Formula  Symmetry  System  Theory  Volume per atom [A^3/atom]  observed
Ga2 In2 P3 Sb1  Cm  (010) biaxial strain, ε = +3%  MACE-MPA-0 (machine-learned potential)  27  -
Ge2 Ir1 Pt1 Si2  R-3m  (0001) biaxial strain, ε = +2.4%  r2SCAN meta-GGA  17  -
C1 Fe1 Ga1 Lu2  P4/mmm  -  vdW-DF2  18  -
SrPbH2O2ClBr  P3m1  -  DFT (PBEsol)  19  -
ordered Ga0.5Al0.5Se  I4/mcm  (001) biaxial strain, ε = +1.5%  SCAN+rVV10  24  -
Ge3 Ta1 Ti1 V1  Imm2  at p = 10 GPa  DFT (PBEsol)  16  -
MgAgInSe2S  P1  P1 order with 50% unlike pairs  HSE06 hybrid DFT  26  -
Br2 Ge1 I2 Rb2  I4/mmm  (001) biaxial strain, ε = -1%  HSE06 hybrid DFT  40  -
Sr2CoH5  I4mm  -  r2SCAN meta-GGA  13  -
Mo4 Ti5  P-3m1  -  HSE06 hybrid DFT  16  -
Ba1 Ge2 Pt1  R-3m  -  r2SCAN meta-GGA  24  -
ordered Ta0.5Nb0.5W3  P4/mmm  -  r2SCAN meta-GGA  16  -
AlHf2NbO8  I-4m2  -1.6% biaxial strain in the (001) plane  HSE06 hybrid DFT  12  -
FeCo8  I4/mmm  -1.6% uniaxial strain along [100]  MEAM (force field)  11  -
FeCdIn5  Ama2  -  PET-OMat-S (machine-learned potential)  23  -
C14H8Se2  P21/c  -  HSE06+D3(BJ)  11  volume 12.07 Å³/atom (298 K, diffraction)
Al5 Ga2 P7  R3m  -1% strain applied along the [11-20] axis  HSE06 hybrid DFT  20  -
Mg2 Pb4 Se3 Te3  Cm  at p = 1.5 GPa  CHGNet 0.3.0 (machine-learned potential)  29  -
C11H13ClN2O  P-1  +1% uniaxial strain along [100]  HSE06+D3  10  unstrained C11H13ClN2O (P-1): volume 9.93 Å³/atom (296 K, diffraction)
Co3 Nb2 Ni1 Si4  P-4m2  -  r2SCAN meta-GGA  13  -
P1 Si1 Ti1  P4/nmm  +1% strain applied along the [110] axis  DFT (PBEsol)  14  -
Ni1 Pt2 Si3 Ti3  P3m1  -2% strain applied along the [11-20] axis  PET-OMat-S (machine-learned potential)  16  -
A15 Mo3Si  -  -1.5% strain applied along the [001] axis  PET-OMAD-S (machine-learned potential)  14  unstrained Mo3Si (Pm-3n): volume 14.61 Å³/atom (diffraction)
Ba2 Mo3 O8  C2/m  -  r2SCAN meta-GGA  16  -